DFT results

HSE06 predicts that Ca2In3Pt2Sn (Cm) has a D(E) averaged from about 0.4 eV below to about 0.4 eV above E_F of 0.307 states/eV per atom.
MS0 predicts that a neutral Sn-on-Au antisite defect (Sn_Au) (next to 1 Au, 1 In and 6 Sn) in Au3In3PdSn3 (P3m1) (pure-element reservoirs, 30-atom supercell) (remark: doubtful: it includes the strain energy of another functional's geometry) has an energy of formation of 0.93 eV.
BEEF-vdW predicts that AlCaPt (Pbcm) has a D(E) averaged from about 0.4 eV below to about 0.4 eV above E_F of 0.466 states/eV per atom.
PBEsol gives the (110) surface plane of L10 CoNi (P4/mmm) (3.4 Å thick film) a ⟨d_NN⟩ of 2.324 Å, a z_max − z_min of the slab's atomic positions of 1.608 Å and a shortest nearest-neighbor distance of 2.299 Å.
PBEsol gives MnTi4Zr (C2/m) a D(E) averaged from about 0.4 eV below to about 0.4 eV above E_F of 1.031 states/eV per atom, a Hill shear modulus of 56.57 GPa, a Hill Young's modulus E_H of 147.9 GPa and a ν_H of 0.308.
r2SCAN gives a neutral Co monovacancy (V_Co) (site 3 of 5) in Co10HfLa (Pmmm) (24-atom supercell) a D(E) averaged from about 0.4 eV below to about 0.4 eV above E_F of 0.870 states/eV per atom, a spin polarization P close to the Fermi level of -59.95 %, a net μ_spin per cell of 28.07 μB and a largest on-site spin moment of 1.845 μB.
PBEsol gives the (110) surface plane of Hf3IrMn2 (P4/mmm) (8.9 Å thick film) a surface energy per unit area of 2.32 J m-2.
r2SCAN+rVV10 gives Mn2CoAl (F-43m) (remark: doubtful: the run may have ended in a false, metastable or unconverged electronic or spin state) a largest on-site spin moment of 3.610 μB.
r2SCAN gives a neutral Al monovacancy (V_Al) in AlTi (I4_1/amd) (36-atom supercell) a D(E) averaged from about 0.4 eV below to about 0.4 eV above E_F of 0.700 states/eV per atom.
PBEsol predicts that Cl3FRb2V (Immm) (remark: not the ground state) has an average volume per atom of 24.2 A^3/atom.
MS1 gives Si on the vanadium site (Si_V) (12-fold site) in Se4V5 (I4/m) (1 in every 15 substituted) a D(E) averaged from about 0.4 eV below to about 0.4 eV above E_F of 0.517 states/eV per atom.
r2SCAN predicts that HfSi2 (P6_222) has an average volume per atom of 16.0 A^3/atom. Experiment gives HfSi2 (Cmcm) a volume of 16.23 Å³/atom (diffraction).